Task: estimate the LAK result for ceria (CeO2) (space group Fm-3m) (-2% uniaxial strain along [111]).
Answer: calculated minimum vertical band gap 2.252 eV
In the lab, unstrained CeO2 (cubic fluorite, Fm-3m) shows a smallest direct gap of 3.27 eV (powder, UV-vis absorption).

Task: estimate the PW91 result for rutile germanium(IV) oxide (-0.75% biaxial strain in the (001) plane).
Answer: calculated minimum vertical band gap 1.619 eV
In the lab, unstrained GeO2 (rutile, P42/mnm) shows a band gap of 4.6 eV (single crystal, spectroscopic ellipsometry).